Simulation summary

We ran DFT-PBE on CdHgS2 (R3m) (remark: without LO-TO splitting) and found that its highest zone-center phonon frequency is 274 cm-1.
When trigonal Sn2 Te6 Ti1 (P-3m1) is calculated with PBE+D3(BJ), the density is 6.785 g/cm³, the mean distance to the nearest neighbour is 2.896 Å, the lattice constant a is 3.967 Å, the lattice constant c is 18.87 Å and the mean distance from the Te site to its 3 nearest neighbours is 2.901 Å.
When Ti3Ni3GeSi2 (P-62m) (at 12 GPa) is calculated with DFT-PBEsol, the density of states within about 0.2 eV of the Fermi level is 0.592 states/eV per atom.
We ran SevenNet-l3i5 (machine-learned potential) on BN (P-6m2) (remark: doubtful: it includes the strain energy of another functional's geometry) and found that its energy relative to the P63/mmc structure is 4.48 meV/atom.
Experimentally, Nb2 Se3 (P21/m) has a volume of 20.02 Å³/atom (diffraction). We ran DFT-PBE on monoclinic Nb2 Se3 (P2_1/m) and found that its volume is 20.6 Å³/atom.
When tetragonal Al2 Gd1 Ge4 Rh4 (I-42m) is calculated with PBE+U, the formation energy is -0.69 eV/atom.
We ran DFT-PBE on rhombohedral Nb2 Ru3 (R-3m) (at the lattice parameters of Mo2Ru3) and found that its density of states within about 0.2 eV of the Fermi level is 1.054 states/eV per atom.
When tetragonal Cd1 Co1 O2 (P-4m2) is calculated with SevenNet-l3i5 (machine-learned potential) (remark: not the ground state), the volume is 14.5 Å³/atom.
When orthorhombic Ca1 P1 Sb1 Zn2 (Pmmm) is calculated with PET-MAD-S 1.6 (machine-learned potential), the shear modulus (Hill average) is 26.95 GPa, the Young's modulus (Hill average) is 69.73 GPa, the Poisson's ratio (Hill average) is 0.294, the longitudinal speed of sound in a polycrystal is 4.414 km/s, the transverse speed of sound in a polycrystal is 2.385 km/s and the elastic Debye temperature is 280.0 K.
When monoclinic Hf1 N4 Ti1 V2 (P2/m) ((001) biaxial strain, ε∥ = +3%, ε⊥ = 0) is calculated with GFN1-xTB (tight binding) (remark: doubtful: it relaxed to a cell whose proportions differ from the given one's by over 8%), the energy relative to the unstrained cell is 21.79 meV/atom and the mean in-plane stress, positive in tension is 11.76 GPa.
We ran PET-OMat-S (machine-learned potential) on hexagonal Co3 Ir1 (P-6m2) ((0001) biaxial strain, ε∥ = +2%, ε⊥ = 0) and found that its energy relative to the unstrained cell is 15.27 meV/atom and its mean in-plane stress, positive in tension is 9.633 GPa.
We ran PET-OMat-S (machine-learned potential) on cubic Au1 Co4 Ga1 S8 (F-43m) and found that its lowest optical phonon at the zone centre (negative if imaginary) is 79.53 cm⁻¹.